Computed values

Crystal & Symmetry & Case & Method & Volume per atom [Å³/atom] & experiment \\
\hline
GeO$_{4}$Si & No. 12 & external pressure of 1.5 GPa & PBEsol & 8.6 & - \\
epsilon-InSe & No. 187 & ε$_{biax}$ = +3% in the (0001) plane & LDA & 29.1 & - \\
rock-salt AsLa & - & - & PBE+D3(BJ) & 28.7 & volume = 29.09 Å³/atom (diffraction) \\
Fe$_{2}$MnSi & No. 225 & - & PET-OMat-S (machine-learned potential) & 10.9 & volume = 10.92 Å³/atom (diffraction) \\
zinc-blende AlN & - & ε$_{biax}$ = -1% in the (111) plane & vdW-DF-C09 & 10.5 & unstrained AlN (P63mc): volume = 10.43 Å³/atom (diffraction) \\
In$_{2}$PSb & No. 160 & ε$_{biax}$ = +1.6% in the (11-20) plane & PET-OMAD-S (machine-learned potential) & 30.4 & - \\
Co$_{3}$Fe$_{5}$ & No. 35 & external pressure of 12 GPa & PBEsol & 10.3 & - \\
Ta3NbRu4 & I4/mmm & at 16 GPa & SevenNet-l3i5 (machine-learned potential) & 15.2 & - \\